According to LDA, W2TiSnS8 in P-6m2, no. 187 (remark: doubtful: it includes the strain energy of another functional's geometry) has a formation energy per atom of -0.82 eV/atom.
According to PBEsol, SrFBr in P4/nmm, no. 129 (at the lattice parameters of SrFCl) has a CBM effective mass of 0.46 m₀.
According to PBEsol, Hg3S2Se in I-4m2, no. 119 (at the lattice parameters of Cd3S2Se) has an average distance from each atom to its closest neighbor of 2.548 angstrom and an average of the 4 shortest interatomic distances from the Hg site of 2.563 angstrom.
According to LDA, CuSe in P4/nmm (+1.6% biaxial strain in the (001) plane) has an average volume per atom of 18.2 Å³/atom. Measurements on unstrained CuSe (P63/mmc) find a volume of 19.31 Å³/atom (diffraction).
According to PBE+D3(BJ), SbTaP2I2 in P-6m2, no. 187 (P = 2 GPa) has a mean density of states in a window of roughly ±0.2 eV centred on EF of 0.408 states/eV per atom.
At the revTPSS level, monoclinic LiBO2 (-2.25% axial strain in the [001] direction) shows a CBM effective mass of 0.61 m₀.
At the AM05 level, CrSi in Pm-3m, no. 221 shows a net magnetic moment μ of 0.37 μB per atom.
At the PBE level, wurtzite InSb (+1.2% axial strain in the [11-20] direction) (remark: without LO-TO splitting) shows a highest Γ-point phonon frequency of 166 cm-1. Experimentally, unstrained InSb (zinc blende, F-43m) has a highest zone-centre phonon of 180 cm⁻¹ (Raman spectroscopy).
At the SevenNet-0 (machine-learned potential) level, WCo in P-6m2 shows a lowest Γ-point phonon frequency excluding acoustic modes (imaginary reported as negative) of 106.2 cm-1.
According to PBEsol, Sc2InGaS6 in Cm, no. 8 (+2% biaxial strain parallel to (001), zero out-of-plane strain) has an orientationally averaged effective hole mass (harmonic average) of 0.667 m₀, an E_strained − E_unstrained of 5.539 meV per atom and an average in-plane stress (tensile positive) of 2.152 GPa.
According to GFN1-xTB (tight binding), rock-salt PbSe in Fm-3m (+2% uniaxial strain along [110]) has an average volume per atom of 26.1 Å³/atom. As measured, unstrained PbSe (Fm-3m) has a volume of 28.67 Å³/atom (298 K, diffraction).
At the rev-vdW-DF2 level, ScGe2SbTe5 in P3m1, no. 156 shows an average volume per atom of 29.1 Å³/atom.
According to PBEsol, Ga5AlP5Sb in P3m1, no. 156 (at the lattice parameters of Ga5AlAs5Sb) has a bulk elastic modulus of 48 GPa.
According to PBE, KCdAs in P4/nmm, no. 129 has a computed Eg^dir of 0.262 eV.
According to PBE, ordered Ta0.5Nb0.5O2 in P-42_1m, no. 113 (+2.25% shear, axes [001] and [100]) has an average distance from each atom to its closest neighbor of 2.027 angstrom, a smallest first-neighbour distance of tantalum of 2.025 angstrom and a first-shell Ta bond distance (max.) of 2.076 angstrom.
According to PBEsol, InSbO4 in P-4m2 has an average volume per atom of 11.4 Å³/atom.
At the B3LYP level, hexagonal CdTe shows a computed electronic band gap of 1.62 eV. Measurements on CdTe (P63mc) find a band gap of 1.47 eV (film, UV-Vis absorption).
At the RPBE level, Ba2ZrHfO6 in P4/mmm, no. 123 shows a CBM effective mass of 0.51 m₀.
According to PBE, HfZrTi2Nb2N6 in P3m1, no. 156 has a mean density of states in a window of roughly ±0.4 eV centred on EF of 0.387 states/eV per atom.
According to PET-OMAD-S (machine-learned potential), MgHfBi2 in R-3m, no. 166 has a formation energy per atom of -0.13 eV/atom.
At the PBEsol level, YCl3 in P6_3/m, no. 176 (-1.6% axial strain in the [0001] direction) (remark: doubtful) shows an orientationally averaged effective hole mass (harmonic average) of 1.148 m₀.
According to PBEsol, NbN in Fm-3m has a mean density of states in a window of roughly ±0.2 eV centred on EF of 0.439 states/eV per atom, an average band velocity magnitude at EF of 8.940 10⁵ m/s, a Voigt–Reuss–Hill shear modulus of 136.2 GPa, a Hill-averaged Young's modulus of 358.7 GPa, an elastic tensor component C11 of 697.4 GPa and an elastic tensor component C12 of 141.4 GPa. Experiment gives NbN (Fm-3m) a shear modulus of 165 GPa (Voigt average of elastic constants measured by neutron scattering), a Young's modulus of 360 GPa (cubic, 298 K), a C11 of 608 GPa (295 K, neutron scattering) and a C12 of 134 GPa (295 K, neutron scattering).
According to PET-OMAD-S (machine-learned potential), PtGe in F-43m has a Voigt–Reuss–Hill shear modulus of 1.50 GPa, a Hill-averaged Young's modulus of 4.49 GPa, an elastic tensor component C11 of 119.4 GPa, an elastic tensor component C12 of 109.8 GPa, an elastic tensor component C44 of 0.50 GPa and a polycrystalline Poisson's ratio ν (Hill average) of 0.493.
According to PBE, C49 TiSi2 in Cmcm, no. 63 (-1% axial strain in the [010] direction) has an a of 3.558 angstrom, a lattice constant b of 13.44 angstrom, a length of lattice vector c of 3.586 angstrom, a ρ of 4.028 g/cm³, an average distance from each atom to its closest neighbor of 2.508 angstrom and a smallest first-neighbour distance of titanium of 2.591 angstrom. In the lab, TiSi2 (Cmcm) shows a = 3.55, b = 13.49, c = 3.55 Å (film, X-ray diffraction, on the paper's own axes). In the lab, unstrained TiSi2 (C49, Cmcm) shows a density of 3.9 g/cm³.